compound; space group; case; method; remark; result; measured
monoclinic InGa2Se4; Cc; temperature: 300; r2SCAN+rVV10; -; c-axis κ_lat at 300 K from first-principles Boltzmann transport (r²SCAN) 0.39 W/mK; -
GaVO4; C2/m; -; r2SCANh; -; calculated band gap Eg 3.47 eV; -
orthorhombic Rb2Mg3Te4; C222; -; r2SCAN+rVV10; -; B0 21 GPa; -
(102) orthorhombic Cu2SiTe3 surface; Pnma; -; DFT-r2SCAN; -; surface energy γ 0.30 J m⁻²; -
rhombohedral MgV2N3; R-3m; double counting: following, bands: r2scan, kelvin: 600, wavelength: 5000; r2SCAN+DMFT at 600 K with no U on the anions, paramagnetic, from the conductivity under 0.5 eV; -; DMFT plasma frequency from the optical conductivity below 0.5 eV 2.67 eV; -
TiGeCl6; R3; (10-11) surface; r2SCAN+rVV10; -; surface energy γ 0.19 J m⁻²; -
CaSnO3; Pnma; -; DD-RSH-CAM with spin-orbit coupling; -; calculated band gap Eg 5.49 eV; band gap 4.4 eV (powder, diffuse reflectance)
Cd3TeO6; R-3; (11-20) surface; DFT-r2SCAN; -; valence band maximum below the vacuum level 6.02 eV; -
monoclinic Se5S; P2/c; temperature: 600, bands: hse06, carriers: electrons, doping: 19; perturbation theory (r2SCAN); -; electronic dielectric constant supplied to AMSET 8.4; -
orthorhombic MgMoTeO6; P21212; -; an optimally tuned hybrid (PBE-based, with a spin-orbit correction); -; calculated difference between the minimum direct gap and the fundamental gap with the optimally tuned hybrid functional 0.09 eV; -
monoclinic SiO2; C2/m; -; HSE06, on the structure from r2SCAN; -; ε∞ (HSE06) 2.28; SiO2 (amorphous): electronic permittivity 2.13
monoclinic Ti3SnO7; P21/m; -; DFT-r2SCAN; -; enthalpy of formation -2.94 eV per atom; -
NaTaO2; P63/mmc; -; DFT-r2SCAN; -; "modulus of rigidity 114 GPa; E-modulus 280 GPa"; -
hexagonal SmN; P63mc; -; DFT-r2SCAN; -; average volume per atom 18.8 Å^3/atom; SmN (Fm-3m): volume 16.08 Å³/atom (diffraction)
tetragonal NpCoC2; P4/nmm; -; DFT-r2SCAN; -; "crystal density 11.66 g cm⁻³; formation energy with respect to competing phases 84 meV per atom; energy of cohesion 6.22 eV per atom; DOS at the Fermi level 0.57 per eV per atom"; -
Ti6Be2BC6; R-3m; -; DFT-PBEsol; -; calculated band gap Eg 0.00 eV; -
(131) orthorhombic CaMnB4 surface; Cmmm; -; DFT-r2SCAN; -; work function φ 3.67 eV; -
Ge3Te2Se; Pnma; (001) surface; r2SCAN+rVV10; -; surface energy γ 0.30 J m⁻²; -
(100) tetragonal LaAlO surface; P4/nmm; -; DFT-r2SCAN; -; work function φ 2.00 eV; -
(110) monoclinic NaGeNbO5 surface; P21/c; -; r2SCAN+rVV10; perhaps lowered by a distortion; surface energy γ 1.12 J m⁻²; -
LiNb3; P4/mmm; -; DFT-PBEsol; -; calculated band gap Eg 0.00 eV; -
trigonal Li5Ca2Mg5C6P6; P3m1; -; DFT-r2SCAN; -; enthalpy of formation -0.70 eV per atom; -
(10-3) monoclinic Li3Ni7TiO11 surface; Cm; -; DFT-r2SCAN; -; surface energy γ 0.97 J m⁻²; -
(11-1) monoclinic NOF3 surface; P21/c; -; r2SCAN+rVV10; -; surface energy γ 0.09 J m⁻²; -
(102) tetragonal SrCu4As3 surface; P4/mmm; -; DFT-r2SCAN; -; work function φ 4.24 eV; -
Hf2TlC; R-3m; -; DFT-r2SCAN; -; "formation energy with respect to competing phases 19 meV per atom; DOS at the Fermi level 0.24 per eV per atom"; -
orthorhombic Er4Co3B16; Pmm2; -; DFT-r2SCAN; -; average volume per atom 9.7 Å^3/atom; -
monoclinic YRuO4; P21/c; -; derived from displacements and Berry phases for the dielectric response (r2SCAN); -; lowest polar phonon frequency 93 cm⁻¹; -
tetragonal LaOI; P4/nmm; -; DFT-r2SCAN; -; "modulus of rigidity 17 GPa; E-modulus 41 GPa"; -
Pb4TiSn2TeO13; P21; -; r2SCANh; -; magnetic moment 0.00 Bohr magnetons per atom; -
Ir3Si2; P-3m1; -; isotropic Eliashberg theory in r2SCAN; -; Tc (isotropic Migdal–Eliashberg) 0.0 K; -
NASICON-type CaTi4(PO4)6; -; -; DFT-HSE06; -; calculated band gap Eg 4.64 eV; -